DFT results

Calculations on SrCaSn (F-43m) with HSE06 yield a calculated direct band gap of 1.04 eV.
Calculations on Li<sub>9</sub>(CN<sub>2</sub>)<sub>4</sub>(N<sub>3</sub>) (I-4, No. 82) with HSE06 yield a calculated direct band gap of 5.07 eV.
With HSE06, we obtain for K<sub>2</sub>PdBi<sub>2</sub> (Cmcm, No. 63) a calculated direct band gap of 0.84 eV.
With HSEsol, we obtain for KSn2Cl5 (P21/c) a calculated direct band gap of 4.01 eV, a calculated band-gap energy (incl. SOC) of 3.89 eV, a theoretical density of 3.39 g/cc and a ΔE vs. competing phases of 9 meV atom⁻¹.
Experiment gives Ce2O3 (P-3m1) a band gap of 2.4 eV. With r²SCAN, we obtain for Ce2O3 (P-3m1) a calculated direct band gap of 0.57 eV.
Calculations on SrCuScSe<sub>3</sub> (Cmcm, No. 63) with HSE06 yield a calculated direct band gap of 1.84 eV, a theoretical density of 5.26 g/cc and a ΔE vs. competing phases of -33 meV atom⁻¹.
With HSE06, we obtain for KNaCuAs (Amm2, No. 38) a calculated direct band gap of 1.65 eV.
With r2SCAN+rVV10, we obtain for Rb<sub>3</sub>Mo<sub>2</sub>Cl<sub>9</sub> (R3m, No. 160) a calculated direct band gap of 2.30 eV.
Calculations on Cu<sub>2</sub>MgI<sub>4</sub> (I-42m, No. 121) with HSE06 yield a calculated direct band gap of 3.41 eV.
Calculations on KAu2Sb (P4/nmm) with r2SCAN+rVV10 yield a calculated direct band gap of 1.14 eV.
With r²SCAN, we obtain for BeMn<sub>2</sub>N<sub>2</sub> (I4/mmm, No. 139) a calculated direct band gap of 0.70 eV.
Calculations on PtSeBr (C2/m, No. 12) with HSE06+D3 yield a calculated direct band gap of 1.99 eV, a theoretical density of 8.33 g/cc and a ΔE vs. competing phases of 47 meV atom⁻¹.
Calculations on Ag<sub>2</sub>AuSbS<sub>3</sub> (Cc, No. 9) with HSE06 yield a calculated direct band gap of 2.27 eV.
Calculations on Ba<sub>3</sub>RhH<sub>5</sub> (I4/mcm, No. 140) with HSE06 yield a calculated direct band gap of 0.65 eV.
With r2SCAN+U, we obtain for FeCrO(PO<sub>4</sub>) (C2/c, No. 15) a calculated direct band gap of 1.96 eV.
Calculations on CsCaMoF<sub>5</sub> (Pmmm, No. 47) with r2SCAN+U yield a calculated direct band gap of 3.25 eV.
Calculations on FeTcF<sub>7</sub> (Cm, No. 8) with r2SCAN+U yield a calculated direct band gap of 1.73 eV.
With r²SCAN, we obtain for Ba4CaCu2O6(CO3) (Amm2) a calculated direct band gap of 0.79 eV.
Calculations on double perovskite Cs<sub>2</sub>CuInBr<sub>6</sub> with HSEsol yield a calculated direct band gap of 0.57 eV, a theoretical density of 5.05 g/cc and a ΔE vs. competing phases of 44 meV atom⁻¹.
In experiments on ZnAl2S4 (Fd-3m), the density is 3.306 g/cm³ (spinel, calculated from lattice parameter). With HSEsol, we obtain for ZnAl2S4 (Fd-3m) a calculated direct band gap of 3.39 eV, a theoretical density of 3.34 g/cc and a ΔE vs. competing phases of -46 meV atom⁻¹.
With HSE06, we obtain for ArK<sub>2</sub>Te (Fm-3m, No. 225) a calculated direct band gap of 3.46 eV.
Calculations on Sr<sub>2</sub>BN<sub>2</sub>(N<sub>3</sub>) (C2/m, No. 12) with HSE06 yield a calculated direct band gap of 3.77 eV.
With HSE06, we obtain for MgBeGa<sub>2</sub>Te<sub>5</sub> (P1, No. 1) a calculated direct band gap of 2.33 eV.
Measurements on BeGeN2 (Pmc21) find a band gap of 4.9 eV (powder, diffuse reflectance). With HSE06, we obtain for BeGeN<sub>2</sub> (Pm, No. 6) a calculated direct band gap of 4.83 eV, a theoretical density of 4.99 g/cc and a ΔE vs. competing phases of -151 meV atom⁻¹.